1T-HfTe₂ (space group P3̄m1) by rVV10 → volume 31.3 Å³/atom
ordered LaGe₀.₂₅Si₀.₇₅ (space group Pmm2) by PBEsol → volume 25.1 Å³/atom
SrNi₂Ge (space group Pmmn) by r2SCAN → volume 19.1 Å³/atom
ScTiAu₂ (space group P2/m), 2 + 2 superlattice by r2SCAN → volume 18.1 Å³/atom
SrAuSi (space group P6̄m2) by WC → volume 24.0 Å³/atom
hexagonal close-packed Ta by PET-MAD-S 1.6 (machine-learned potential) → volume 18.5 Å³/atom [experimental value: Ta (P-421m): volume = 18.44 Å³/atom (295 K, diffraction)]
Rb₂K₂AgAuP₂ (space group C2), 1 + 1 superlattice by PET-OMat-S (machine-learned potential) → volume 30.9 Å³/atom
Pt₂Co (space group I4/mmm) by r2SCAN → volume 14.0 Å³/atom
RbCN (space group R3m) by HSE06 → volume 22.6 Å³/atom
ordered Nb₃Te₀.₅S₀.₅ (space group P3̄), 3 + 3 superlattice by HSE06 → volume 16.9 Å³/atom
Ta₂Pd₅Ir₅ (space group P2/c), 2 + 2 superlattice by PET-OMAD-S (machine-learned potential) → volume 14.7 Å³/atom
ZrSi2-type HfGe₂ by PBEsol → volume 17.5 Å³/atom [experimental value: volume = 18.03 Å³/atom (diffraction)]